Within PBEsol, InAl3N4 (P3m1) (at 5 GPa) is found to have a volume of 11.3 Å³ per atom.
Within PBEsol, Li3Sb (Fm-3m) is found to have a volume of 17.1 Å³ per atom. As measured, it has a volume of 17.75 Å³/atom (diffraction).
Within PET-OMat-S+D3(BJ) (machine-learned potential), HfSeS (P-3m1) (-3% biaxial strain in the (0001) plane) is found to have a volume of 21.8 Å³ per atom.
BiSbSeTe2 (Cm) was studied in HSE06@PBE, where its calculated band gap equals 0.54 eV.
Within SCAN, LiIr (P-6m2) is found to have a volume of 12.9 Å³ per atom. As measured, LiIr (P-6m2) has a volume of 13.36 Å³/atom (diffraction).
PdSe (P42/m) was studied in PBEsol, where its density of states within about 0.4 eV of the Fermi level equals 0.221 states/eV per atom.
SnSiS4 (P-4m2) was studied in r2SCAN+rVV10, where its electron effective mass equals 0.34 electron masses.
SrCr7O12 (Im-3) was studied in PBE+U, where its magnetic moment equals 1.00 μB per atom.
CaMgGe (F-43m) was studied in PBEsol, where its volume equals 25.2 Å³ per atom.
CdZnSn2O6 (R3) was studied in PBE, where its hole mass (harmonic mean over directions) equals 2.585 m_e.
Within PBE, In3GaN4 (Pm) is found to have a shortest distance from Ga to its first shell of neighbours of 1.974 Å and a longest distance from Ga to its first shell of neighbours of 2.059 Å.
Within MACE-MPA-0 (machine-learned potential), ScGaN2 (I41/amd) is found to have a formation energy of -0.96 eV per atom.
wurtzite BN (+1% biaxial strain in the (0001) plane) was studied in PBE, where its calculated smallest direct gap equals 8.152 eV. When BN (hexagonal (h-BN), P63/mmc) is measured, the smallest direct gap is 6.4 eV (film, 300 K, photocurrent spectroscopy).
Within HSE06@PBE, TlGaAlP3 (Imm2) is found to have a calculated smallest direct gap of 1.621 eV.
Within PBEsol, anti-CdI2-type Ti2O is found to have a density of states within about 0.2 eV of the Fermi level of 0.362 states/eV per atom.
Sc2AgAl (F-43m) was studied in PBE, where its formation energy equals -0.08 eV per atom.
A sheet of Bi4SeTe5 (+2% uniaxial strain along a shortest lattice vector) was studied in PBE, where its energy relative to the unstrained cell equals 1.874 meV/atom and its uniaxial stress, positive in tension equals 0.985 N/m.
Within PBEsol+D3(BJ)-ATM, LiOH (P4/nmm) (-2.4% uniaxial strain along [110]) is found to have a lowest optical phonon at the zone centre (negative if imaginary) of 242.4 cm⁻¹, a mean electronic relative permittivity of 2.429 and a long-wavelength refractive index (mean over directions) of 1.558. Measurements on unstrained LiOH (P4/nmm) find a refractive index of 1.464.
CdTe was studied in HSE06, where its calculated band gap equals 1.38 eV. As measured, it has a band gap of 1.44 eV.
Within PBEsol, CdZnNb2S7 (C2) is found to have a volume of 23.2 Å³ per atom.
Within r2SCAN, a sheet of MoW3Se8 (+2% biaxial strain in its plane) is found to have a mean distance to the nearest neighbour of 2.548 Å, a height between the outermost atoms of 3.277 Å, a shortest distance from Se to its first shell of neighbours of 2.546 Å and a longest distance from Se to its first shell of neighbours of 2.554 Å.
NiF2 (P42/mnm) (on the lattice of VF2) was studied in PBE+U, where its magnetic moment equals 0.67 μB per atom.
CoPt2NiAl4 (I4mm) was studied in PET-OMat-S (machine-learned potential), where its elastic constant C44 equals 89.88 GPa, its Poisson's ratio (Hill average) equals 0.362, its longitudinal speed of sound in a polycrystal equals 4.856 km/s, its transverse speed of sound in a polycrystal equals 2.259 km/s and its elastic Debye temperature equals 318.8 K.
Within PBE, hexagonal ZnS (+2% biaxial strain in the (0001) plane) is found to have a lowest optical phonon at the zone centre (negative if imaginary) of 68.16 cm⁻¹ and a mean electronic relative permittivity of 5.941. Measurements on unstrained ZnS (phase not stated) find an electronic permittivity of 5.13.
Within PBE, zinc-blende SiGe (F-43m) is found to have a volume of 22.0 Å³ per atom.
orthorhombic GeS (Pnma) (+3% biaxial strain in the (100) plane) was studied in rev-vdW-DF2, where its lattice constant a equals 10.42 Å, its lattice constant b equals 3.796 Å, its lattice constant c equals 4.405 Å, its density equals 3.992 g/cm³, its mean distance to the nearest neighbour equals 2.455 Å and its shortest distance from Ge to its first shell of neighbours equals 2.455 Å. Experiment gives GeS (Pnma) a = 10.481, b = 3.646, c = 4.299 Å (diffraction, on the paper's own axes). Experiment gives unstrained GeS (orthorhombic, B16 type, Pnma) a density of 4.2 g/cm³.
La2ScAlO6 (I4/m) (+2% biaxial strain in the (001) plane) was studied in r2SCAN, where its electron effective mass equals 0.72 electron masses.
Within PBE, Mn2AlP2 (Cmmm) is found to have a magnetic moment of 0.75 μB per atom.
Within PBE, CoCu2Al3 (Fmm2) (remark: doubtful: it includes the strain energy of another functional's geometry) is found to have a formation energy of -0.09 eV per atom.
Within PBEsol, NiTa2 (Fm-3m) (-1.6% uniaxial strain along [001]) is found to have a calculated band gap of 0.00 eV. Measurements on unstrained NiTa2 (C16, I4/mcm) find a band gap of 0 eV (a metal, no gap).
Within HSE06, Sr2TiMnO6 (P4/mmm) (+1.6% biaxial strain in the (001) plane) (remark: not the ground state) is found to have a magnetic moment of 0.31 μB per atom.
WReS4 (P-6m2) was studied in r2SCAN, where its density of states within about 0.2 eV of the Fermi level equals 0.382 states/eV per atom, its spin polarisation near the Fermi level equals 69.52 % and its largest spin moment on one atom equals 0.780 μB.